Computed values

compound & space group & case & method & result & measured \\
\hline
Na$_2$Ni$_3$ & No. 12 & - & PBEsol & cell volume per atom 16.7 Å³ per atom & - \\
MoTe2 & P-6m2 & +3% biaxial strain in the (0001) plane & rev-vdW-DF2 & strain energy 20.02 meV/atom; direction-averaged in-plane stress σ$_{ip}$ (positive for tension) 3.653 GPa & - \\
KYS$_2$ & No. 194 & - & HSE06 & computed E$_{gap}$ 3.35 eV & KYS2 (R-3m): optical gap = 4.01 eV (at room temperature, from photoluminescence excitation spectra, on an Eu-doped single crystal) \\
Z-phase TaCrN & - & (100) in-plane biaxial strain of +0.5% & MACE-MPA-0 (machine-learned potential) & cell volume per atom 11.2 Å³ per atom & - \\
TiV$_2$ & No. 139 & - & PET-MAD-S 1.6 (machine-learned potential) & lowest ω$_{opt}$(Γ) (< 0 if imaginary) 199.4 cm-1 & - \\
ZrSeS$_4$ & No. 10 & - & rVV10 & lowest ω$_{opt}$(Γ) (< 0 if imaginary) -82.57 cm-1 & - \\
ordered TiSi$_{0.5}$Ge$_{0.5}$ & No. 38 & - & PBEsol & lowest ω$_{opt}$(Γ) (< 0 if imaginary) 144.4 cm-1; electron-phonon interaction constant lambda 0.133; electron mean free path at 300 K 14.23 nm & - \\
Ta$_6$Cd$_3$Ag & No. 38 & - & PET-OMAD-S (machine-learned potential) & bulk elastic modulus 136 GPa & - \\